Calculated properties

Task: estimate the r²SCAN result for TiNbO4 (Cmmm).
Answer: mean discharge potential against lithium with a lower cut-off of 0.05 V 0.75 V, capacity for lithium uptake on discharge to 0.05 V 960 mAh/g and relative volume change upon reaction with lithium down to 0.05 V 85 %

Q: What does HSE give for CoAlO(AsO4) (C2/c)?
A: The theoretical band gap Eg is 4.07 eV.

Q: What does HSE give for BiCuSCl2 (Cmcm)?
A: The theoretical band gap Eg is 1.63 eV.
In the lab, it shows a band gap of 1.44 eV (polycrystal, optical transmission).

Q: What does r²SCAN give for Li2CuBN2 (P42/mnm)?
A: The density ρ is 3.32 g/cc and the E_coh is 4.46 eV/atom.

Task: estimate the r²SCAN result for Na3Ni2OsO6 (C2/m).
Answer: volume 10.5 Å³/atom

Q: What does r2SCANh give for Lu3Hf4Nb3O20 (P-1)?
A: The volume is 11.7 Å³/atom.

Task: estimate the r2SCAN+rVV10 result for NbVO4 (I41md).
Answer: volume 10.9 Å³/atom

Q: What does r²SCAN give for MnCuZn2 (Fm-3m)?
A: The maximum on-site magnetic moment is 3.77 μ_B, the saturation magnetisation μ_0M_s is 0.83 T, the magnitude of the spin polarisation P at the Fermi energy is 22 % and the lowest energy among non-FM spin configurations, referenced to FM is 106 meV per magnetic atom.